First-principles data

In the lab, unstrained InP (zincblende, F-43m) shows a band gap of 1.34 eV (300 K, direct). GW (G0W0@PBE) gives zinc-blende InP (F-43m) (-1% biaxial strain in the (001) plane) a theoretical band gap of 1.19 eV. GW (G0W0@PBE) predicts that C2 Si1 Ti1 (No. 160) has a theoretical band gap of 1.74 eV. Experimentally, unstrained C (diamond, Fd-3m) has a band gap of 5.6 eV (0 K). GW (G0W0@PBE) gives C (No. 227) (-0.8% strain applied along the [001] axis) a theoretical band gap of 5.27 eV. DFT-PBE gives Li2ZrN2 (lithium zirconium nitride) (No. 164) ((0001) biaxial strain, ε = -0.8%) a theoretical band gap of 1.68 eV. PBE0@PBE gives Ge2 S1 Te1 (No. 160) ((0001) plane strained biaxially by +1%, remaining dimensions unchanged) a theoretical band gap of 1.42 eV. As measured, MgZnO2 (alloy, P63mc) has a band gap of 4.5 eV (film). DFT-PBEsol gives MgZnO2 (magnesium zinc oxide) (No. 123) a theoretical band gap of 1.52 eV. Measurements on unstrained RuAl (Pm-3m) find a band gap of 0 eV (metallic, no gap). DFT-PBE gives B2 RuAl (No. 221) ([110], [001] shear strain component = +1.5%) a theoretical band gap of 0.00 eV. DFT (LDA) predicts that delafossite CuInO2 has a theoretical band gap of 0.43 eV. DFT-PBEsol gives intermetallic TiTa2 (No. 63) a theoretical band gap of 0.00 eV. As measured, Ga2AlN3 (alloy, P63mc) has a band gap of 4.09 eV (film, photoluminescence peak). HSE06@PBE gives Ga2AlN3 (gallium aluminum nitride) (No. 119) a theoretical band gap of 3.76 eV. Experiment gives unstrained GaP (zinc blende, F-43m) a band gap of 2.26 eV (indirect). DFT-PBEsol predicts that GaP (gallium phosphide) (No. 216) (with the lattice vectors of GaAs) has a theoretical band gap of 0.84 eV. PBEsol+SOC gives ScAlN2 (scandium aluminum nitride) (No. 166) a theoretical band gap of 0.42 eV.